Simulation summary

Task: estimate the PBEsol result for a neutral Sn vacancy (V_Sn) (next to 4 Ge) in SnGe4Si in P1 (24-atom cell, from the pure elements).
Answer: defect formation energy 2.24 eV

Q: What does PBEsol give for Pt6Cu5Al in Cmmm?
A: The bulk modulus is 224 GPa.

Q: What does r2SCAN+D3(BJ) give for Ta4MoS10 in R3m?
A: The energy of formation is -1.23 eV per atom.

In the lab, V5S4 (I4/m) shows a volume of 14.47 Å³/atom (diffraction).
Task: estimate the r²SCAN result for V5S4 in I4/m.
Answer: volume 14.0 Å³ per atom

Task: estimate the optPBE-vdW result for a Mo-for-vanadium substitution (Mo_V) in VW2GeSi5 in I4mm (1 in 4) (remark: doubtful: it includes the strain energy of another functional's geometry).
Answer: substitution energy -0.07 eV

Task: estimate the HSE06 result for WMoSSe3 in P-6m2.
Answer: calculated widest gap near the Fermi level 1.111 eV and calculated gap between filled and empty levels 1.111 eV

Task: estimate the OFR2 result for HfBi3 in Cmcm.
Answer: density of states within about 0.4 eV of the Fermi level 0.556 states/eV per atom

Task: estimate the PBEsol result for a Ru-for-Ir substitution (Ru_Ir) (site 1 of 2) in Ir2Si in Pnma (1 in 16).
Answer: substitution energy -0.10 eV

Q: What does r2SCAN+D3(BJ) give for neutral Kr at an interstitial site (Kr_i) in Bi2InSe4I in C2/m (24-atom cell, from the pure elements) (remark: doubtful: it includes the strain energy of another functional's geometry)?
A: The defect formation energy is 1.84 eV.

Q: What does r2SCAN+SOC give for Ta5Nb3C8 in P4/mmm?
A: The density of states within about 0.4 eV of the Fermi level is 0.322 states/eV per atom.

Q: What does rVV10 give for a neutral Se vacancy (V_Se) (site 3 of 3) in Pt3TeS2Se3 in P3m1 (36-atom cell)?
A: The density of states within about 0.4 eV of the Fermi level is 0.350 states/eV per atom.

Task: estimate the PBEsol result for a neutral Ti vacancy (V_Ti) in TiTaCo2Al4 in Pmm2 (32-atom cell).
Answer: density of states within about 0.4 eV of the Fermi level 0.618 states/eV per atom